When hexagonal TaMoSe4 [#187] is calculated with r2SCAN+rVV10, the calculated density is 7.63 g cm⁻³, the formation energy with respect to competing phases is 14 meV atom⁻¹, the energy of cohesion is 5.02 eV atom⁻¹ and the N(E_F) is 0.25 per eV per atom.

We ran r²SCAN on rhombohedral Ba3Dy4O9 [#155] and found that its volume per atom is 17.0 Å³ per atom. Experimentally, Ba3Dy4O9 (R3) has a volume of 17.13 Å³/atom (diffraction).

We ran HSE06 on rhombohedral K3InBr4 [#160] and found that its calculated band-gap energy is 2.72 eV.

We ran PBE on hexagonal sodium peroxide (Na2O2) [#194] and found that its formation energy per atom is -1.04 eV atom⁻¹. In the lab, Na2O2 (P-62m) shows a formation enthalpy of -1.324 eV/atom (298 K).

When orthorhombic MnRhAs [#62] is calculated with r²SCAN, the maximum atomic magnetic moment μ_max is 3.91 μ_B, the saturation magnetization is 0.97 T and the unsigned degree of spin polarisation at E_F is 12 %. Experimentally, MnRhAs (hexagonal Fe2P-type, P-62m) has an ordered moment of 3.55 μB (for Mn, 6 K, neutron diffraction).

We ran r2SCAN+rVV10 on monoclinic Rb4AuCl5 [#12] and found that its formation energy per atom is -1.88 eV atom⁻¹.

When ZrTa2V6 [I41/amd] is calculated with r²SCAN, the modulus of rigidity (G) is 21 GPa and the E-modulus is 61 GPa.

When orthorhombic Gd2MnC2Br [#38] is calculated with r2SCAN+rVV10, the formation energy per atom is -0.72 eV atom⁻¹.